DFT results

YZrAg4 (Cmmm) was studied in r2SCAN-L, where its electronic DOS in a window of about ±0.2 eV centered on the Fermi energy equals 0.526 states/eV per atom.
Within r2SCAN+D3(BJ), BiSbSe$_3$ (P2/m, #10) is found to have an average volume per atom of 28.1 Å^3/atom.
Within PBEsol, IrLaAsO (P4/nmm, #129) (remark: without LO-TO splitting) is found to have a top zone-centre optical mode of 421 cm^-1.
ordered Mg$_{0.5}$Cd$_{0.5}$O (R$\bar{3}$m, #166) (+2.4% biaxial strain in the (0001) plane) was studied in PBEsol, where its average volume per atom equals 11.5 Å^3/atom.
Cu$_2$Ti$_3$ (I4/mmm, #139) was studied in PBEsol, where its enthalpy of formation equals -0.09 eV atom⁻¹.
LaBa$_3$ (Fm$\bar{3}$m, #225) was studied in HSE06, where its average volume per atom equals 56.7 Å^3/atom.
Within PBEsol, Al$_3$Ir$_4$Hf (P4/mmm, #123) is found to have a calculated band-gap energy of 0.00 eV.
Within rev-vdW-DF2, Zr$_2$SSe$_2$Te (Cm, #8) (-0.5% uniaxial strain along [010]) is found to have an average volume per atom of 26.6 Å^3/atom.
Within HSE06, NaAgYInI6 (R3) (+1% biaxial strain in the (0001) plane) is found to have a calculated direct band gap of 3.373 eV, an energy relative to the unstrained structure of 0.532 meV atom⁻¹ and a mean in-plane stress (negative in compression) of 0.213 GPa.
AlGa$_2$P$_2$As (Imm2, #44) was studied in PET-OMat-S (machine-learned potential), where its B$_0$ equals 72 GPa.
GaPtZrLi (F$\bar{4}$3m, #216) (+1.5% biaxial strain in the (001) plane) was studied in LAK, where its calculated band-gap energy equals 1.44 eV.
Within EAM (force field), Mo$_2$Ti$_3$ (R$\bar{3}$m, #166) (+1% biaxial strain in the (0001) plane) is found to have an average volume per atom of 17.0 Å^3/atom.
MgCaS$_2$ (P4/mmm, #123) was studied in AFQMC, where its atomization energy per atom equals 4.362 eV atom⁻¹.
Pd$_2$K$_4$S$_5$O (Cm, #8) was studied in SevenNet-l3i5 (machine-learned potential), where its polycrystalline shear modulus in the Voigt-Reuss-Hill approximation equals 8.74 GPa, its VRH-averaged elastic modulus E equals 24.42 GPa, its maximum zone-centre phonon frequency ω$_{max}$ of the modelled cell equals 386.0 cm^-1, its ΔE$_{mix}$ vs. C2/m K$_2$PdO$_3$ and C2/m K$_2$PdS$_3$ equals 43.69 meV atom⁻¹, its Poisson's ratio from the Hill-averaged bulk and shear moduli equals 0.398 and its speed of sound (longitudinal, polycrystalline) equals 3.914 km s⁻¹.
SiO$_2$ (I$\bar{4}$2d, #122) was studied in r2SCAN+D3(BJ), where its average volume per atom equals 14.5 Å^3/atom. Measurements on SiO2 (P3221) find a volume of 12.55 Å³/atom (diffraction).
AgBa$_2$As (Fm$\bar{3}$m, #225) was studied in PET-MAD-S 1.6 (machine-learned potential), where its frequency of the lowest Γ-point optical mode (negative values denote imaginary frequencies) equals 71.18 cm^-1.
Within SOGGA, CsNdS2 (P63/mmc) (at 2 GPa) is found to have a magnetic moment per atom of 0.75 Bohr magnetons per atom.
GaIn$_2$Y$_2$N$_5$ (R$\bar{3}$m, #166) (-2.25% biaxial strain in the (10-10) plane, other dimensions held) was studied in LDA, where its calculated direct band gap equals 1.711 eV.
Within PBEsol+D3(BJ), TiBaLi$_2$O$_4$ (I$\bar{4}$2m, #121) is found to have a low-frequency dielectric constant of 10.6.
Within BLYP, Ga$_4$PN$_3$ (Cm, #8) is found to have a calculated band-gap energy of 0.00 eV.
Cr5Pt (Cmmm) was studied in r²SCAN (remark: doubtful), where its average volume per atom equals 13.9 Å^3/atom.
InZnSc$_2$ (Fm$\bar{3}$m, #225) was studied in HSE06, where its electronic DOS in a window of about ±0.2 eV centered on the Fermi energy equals 0.523 states/eV per atom and its mean Fermi velocity ⟨v$_F$⟩ equals 4.191 10⁵ m/s.
hcp Au (P63/mmc) (+0.5% uniaxial strain along [11-20]) was studied in r²SCAN, where its crystal density equals 18.59 g/cm³, its mean nearest-neighbor separation equals 2.884 Å, its shortest Au nearest-neighbour distance equals 2.884 Å and its largest Au–ligand distance in the first coordination shell equals 2.952 Å. Experimentally, unstrained Au (Fm-3m) has a density of 19.3 g/cm³ (pure).
In$_3$RhPd$_5$Gd$_3$ (Imm2, #44) was studied in r²SCAN, where its enthalpy of formation equals -0.79 eV atom⁻¹.